Computed values

When a sheet of BiSbTe3 is calculated with HSE06@PBE, the VBM depth below vacuum is 5.4 eV.
We ran DFT-PBEsol on a nanosheet of Bi$_{3}$SbSe$_{6}$ (-1% uniaxial strain in its plane, at right angles to a shortest lattice vector) and found that its VBM depth below vacuum is 5.8 eV.
We ran DFT-PBE on BP (F-43m) (on the lattice of BAs) and found that its polycrystalline Poisson's ratio ν (Hill average) is -0.018, its v$_{L}$ (polycrystal) is 9.701 km s⁻¹, its polycrystalline transverse sound velocity is 6.921 km s⁻¹ and its elastic-constant Debye temperature T$_{D}$ is 925.9 K. As measured, unstrained BP (F-43m) has a Poisson's ratio of 0.15 (polycrystal, derived from nanoindentation modulus and X-ray bulk modulus) and a Debye temperature of 982 K.
When Ti2IrPdSi4 (Pm) (-0.75% uniaxial strain along [010]) is calculated with PET-OMat-S (machine-learned potential), the cell volume per atom is 15 Å³ per atom.
We ran DFT-PBEsol on tetragonal In$_{2}$CuTe$_{4}$ (I$\bar{4}$, No. 82) and found that its unit-cell edge length a is 5.983 Å, its c is 12.02 Å, its crystal density is 6.202 g/cm^3, its mean nearest-neighbor separation is 2.616 Å, its d$_{min}$(In–first shell) is 2.795 Å and its longest center-to-vertex distance in the In coordination polyhedron is 2.809 Å.
When trigonal Al$_{3}$YLa$_{2}$O$_{9}$ (P$\bar{3}$m1, No. 164) is calculated with r²SCAN+D3(BJ)-ATM, the elastic-constant Debye temperature T$_{D}$ is 727.8 K.
We ran DFT-r2SCAN on Li2CdPb (Fm-3m) and found that its cell volume per atom is 20 Å³ per atom. Experimentally, it has a volume of 18.71 Å³/atom (diffraction).
When BaZnAsF (P4/nmm) is calculated with DFT-PBEsol, the formation enthalpy is -1.9 eV atom⁻¹.